GGA-PBE gives orthorhombic TaVSe₄ (Cmmm) a mean atomic volume of 23 Å³/atom.

r²SCAN predicts that the (001) surface of MnP-type NiSi (Pnma) (5.6 Å film) (remark: doubtful: it includes the strain energy of another functional's geometry) has a surface energy of 2.0 J/m².

GGA-PBEsol predicts that w-boron nitride (P6₃mc) has a mean atomic volume of 6 Å³/atom. Experiment gives BN (F-43m) a volume of 5.91 Å³/atom (diffraction).

HSE gives a rhombohedral CdPb₄STe₄(11-20) slab (R3m) (6.6 Å film) a theoretical energy gap of 0.8 eV.

LAK predicts that rhombohedral NbTaLiNaS₆ (R3) (remark: doubtful: it includes the strain energy of another functional's geometry) has an enthalpy of formation of -1.2 eV atom⁻¹.

GGA-PBEsol gives the (100) surface of Zr4CAs4 (I4/mmm) (7.0 Å film) an avg. NN distance r_NN of 2.454 angstrom, a slab thickness between the outermost nuclei of 5.239 angstrom and a minimum interatomic distance of 2.084 angstrom.

GGA-PBEsol predicts that the (010) surface of SnGe2Se3 (Cm) (4.0 Å film) has an avg. NN distance r_NN of 2.593 angstrom, a slab thickness between the outermost nuclei of 1.907 angstrom and a minimum interatomic distance of 2.548 angstrom.

r²SCAN gives an orthorhombic VGeSn(010) slab (Fdd2) (6.7 Å film) an average DOS within approximately ±0.2 eV of the Fermi level of 0.794 states/eV per atom, a spin polarisation of the electronic states near the Fermi level of 34.80 % and a largest on-site spin moment of 2.278 Bohr magnetons.

r²SCAN gives Hf8S11ClSe4 (P3m1) (remark: doubtful: the moment doesn't fit the electron count, so bands are partly filled on this k-mesh) a largest on-site spin moment of 0.067 Bohr magnetons.

GGA-PBE predicts that substitutional Ni on the Cu site in chalcopyrite copper indium sulfide (I-42d) (1 in 8) has a total magnetization of the cell of 1.074 Bohr magnetons and a largest on-site spin moment of 0.723 Bohr magnetons.

TPSS gives orthorhombic NbLi₃Te₂S₂ (Cmm2) an enthalpy of formation of -0.9 eV atom⁻¹.

optB88-vdW predicts that the (010) surface of InGa2P3 (Imm2) (11.8 Å film) has a CBM depth below vacuum of 4.4 eV.

r²SCAN gives a hexagonal hafnium nitride(10-10) slab (P6₃/mmc) (8.2 Å film) a workfunction of 3.9 eV. Experimentally, HfN (Fm-3m) has a work function of 3.7 eV.

GGA-PBE predicts that a neutral vacancy on the O sublattice (2-fold site) in orthorhombic silver(III) oxide (Fdd2) (30-atom cell) has a theoretical widest DOS gap near the Fermi level E_F of 0.406 eV and a theoretical energy separation between the highest filled and lowest empty states of 0.406 eV.

GGA-PBE gives the (010) surface of Ta2O5 (Cmmm) (6.6 Å film) a valence band maximum below the vacuum level of 5.6 eV.

r2SCAN+D3(BJ) predicts that HfSSe (P3m1) has a unit-cell edge length a of 3.681 angstrom and a cell parameter along the c axis of 6.036 angstrom.

rev-vdW-DF2 predicts that tetragonal Pb₂TeS (P4/mmm) has a mean atomic volume of 32 Å³/atom.

PET-MAD-S 1.6 (machine-learned potential) predicts that neutral interstitial Zr in rhombohedral Sn₃ZrS₈ (R-3m) (24-atom cell, from the pure elements) has an energy of formation of -4.0 eV.

r²SCAN gives a trigonal AlBN₂(11-20) slab (P3m1) (10.0 Å film) a CBM depth below vacuum of 2.1 eV.

r²SCAN gives the (11-20) surface of CoPdNi (P3m1) (3.9 Å film) a theoretical energy gap of 0.0 eV.

r2SCAN+rVV10 predicts that a neutral Lu vacancy in LuYAl2O6 (Imm2) (40-atom cell, from the pure elements) (remark: doubtful: it includes the strain energy of another functional's geometry) has an energy of formation of 13.5 eV.

GGA-PBEsol predicts that a (001)-oriented surface of moganite (silica) (3.4 Å film) has a surface energy of 0.9 J/m². Measurements on SiO2 (phase not stated) find a mean surface energy of 0.3 J/m².

GGA-PBE gives the (001) surface of rock-salt BaS (Fm-3m) (9.6 Å film) a valence band maximum below the vacuum level of 4.2 eV. As measured, BaS (cubic, Fm-3m) has an ionisation energy of 4.9 eV (298 K, photoelectric threshold).

r²SCAN gives cubic InAl₃Sb₄ (P-43m) a mean atomic volume of 31 Å³/atom.